Calculated properties

Compound, Space group, System, Method, Result, measured
Sc5Sb4Se, I4/m, -, PBEsol, second-order elastic constant C33 177.2 GPa; second-order elastic constant C44 27.64 GPa; VRH Poisson's ratio 0.262; longitudinal acoustic velocity (polycrystalline average) 4.844 km s⁻¹; aggregate shear-wave velocity V_S 2.752 km s⁻¹; Debye temperature derived from elastic moduli 318.1 K, -
C1 Ga1 Nb1 Ti1, #187, -, PBEsol, second-order elastic constant C33 287.5 GPa; second-order elastic constant C44 131.6 GPa; VRH Poisson's ratio 0.232; longitudinal acoustic velocity (polycrystalline average) 6.959 km s⁻¹; aggregate shear-wave velocity V_S 4.112 km s⁻¹; Debye temperature derived from elastic moduli 567.2 K, -
Ca4 Mg1 Sr1, #123, -, r2SCAN, second-order elastic constant C33 18.78 GPa; second-order elastic constant C44 16.90 GPa; VRH Poisson's ratio 0.326; longitudinal acoustic velocity (polycrystalline average) 3.921 km s⁻¹; aggregate shear-wave velocity V_S 1.991 km s⁻¹; Debye temperature derived from elastic moduli 192.1 K, -
Au1 Bi2 K5, #166, -, HSE06, second-order elastic constant C33 37.98 GPa; second-order elastic constant C44 2.22 GPa; VRH Poisson's ratio 0.331, -
Al1 N2 O1 Ta1, #99, under 10 GPa, r2SCAN, second-order elastic constant C33 109.1 GPa; second-order elastic constant C44 25.97 GPa; VRH Poisson's ratio 0.314; longitudinal acoustic velocity (polycrystalline average) 5.621 km s⁻¹; aggregate shear-wave velocity V_S 2.927 km s⁻¹; Debye temperature derived from elastic moduli 418.2 K, -
Ga2 Ir1 Sc5, #139, -, r2SCAN, second-order elastic constant C33 119.6 GPa; second-order elastic constant C44 62.03 GPa; VRH Poisson's ratio 0.338; longitudinal acoustic velocity (polycrystalline average) 4.811 km s⁻¹; aggregate shear-wave velocity V_S 2.379 km s⁻¹; Debye temperature derived from elastic moduli 297.5 K, -
W2Ru5, R-3m, -, PBEsol, second-order elastic constant C33 617.2 GPa; second-order elastic constant C44 136.4 GPa; VRH Poisson's ratio 0.292; longitudinal acoustic velocity (polycrystalline average) 6.040 km s⁻¹; aggregate shear-wave velocity V_S 3.272 km s⁻¹; Debye temperature derived from elastic moduli 449.9 K, -
Ir4 Mg3 Si1, #139, constrained to the Ir₄Zn₃Si lattice, PBEsol, second-order elastic constant C33 367.1 GPa; second-order elastic constant C44 132.1 GPa; VRH Poisson's ratio 0.280; longitudinal acoustic velocity (polycrystalline average) 5.482 km s⁻¹; aggregate shear-wave velocity V_S 3.030 km s⁻¹; Debye temperature derived from elastic moduli 425.7 K, -
Ag1 La3 N3, #123, -, HSE06, second-order elastic constant C33 236.6 GPa; second-order elastic constant C44 57.27 GPa; VRH Poisson's ratio 0.265; longitudinal acoustic velocity (polycrystalline average) 5.285 km s⁻¹; aggregate shear-wave velocity V_S 2.987 km s⁻¹; Debye temperature derived from elastic moduli 374.2 K, -
Rh4 Sc2 Sn1 Zn1, #166, -, r2SCAN, second-order elastic constant C33 294.1 GPa; second-order elastic constant C44 76.23 GPa; VRH Poisson's ratio 0.293; longitudinal acoustic velocity (polycrystalline average) 5.553 km s⁻¹; aggregate shear-wave velocity V_S 3.003 km s⁻¹; Debye temperature derived from elastic moduli 399.8 K, -
Al1 Y1 Zn2, #194, constrained to the YPd₂Al lattice, HSE06, second-order elastic constant C33 108.4 GPa; second-order elastic constant C44 64.10 GPa; VRH Poisson's ratio 0.242; longitudinal acoustic velocity (polycrystalline average) 5.196 km s⁻¹; aggregate shear-wave velocity V_S 3.030 km s⁻¹; Debye temperature derived from elastic moduli 376.5 K, -
C40 VSi2, P6422, -, r2SCAN, second-order elastic constant C33 476.0 GPa; second-order elastic constant C44 146.3 GPa; VRH Poisson's ratio 0.166; longitudinal acoustic velocity (polycrystalline average) 9.249 km s⁻¹; aggregate shear-wave velocity V_S 5.854 km s⁻¹; Debye temperature derived from elastic moduli 826.1 K, "C33 = 422.3 GPa (experimental value quoted from Chu et al. 1996), C44 = 135.7 GPa (experimental value quoted from Chu et al. 1996), Poisson's ratio = 0.158 (single crystal, Hill average of measured single-crystal elastic constants), longitudinal speed of sound = 8.757 km/s (ultrasonic), transverse speed of sound = 5.535 km/s (ultrasonic), Debye temperature = 660 K (calorimetric, low-temperature specific heat)"